Calculated properties

compound  symmetry  case  theory  result  experiment
D019 Fe3Ga  -  -  r2SCAN  maximum magnetic moment on an individual atom 2.61 μ_B; saturation magnetisation μ_0M_s 1.76 T; absolute spin polarisation at the Fermi level 22 %; energy change from FM to the most stable non-FM ordering 61 meV per magnetic atom  Fe3Ga (Fm-3m): ordered moment = 1.7 μB (for Fe)
AuCu3-type YIn3  Pm-3m  neutral In vacancy  r2SCAN with the RPA's correction  RPA-corrected E_vac (most electronegative element) 0.99 eV  -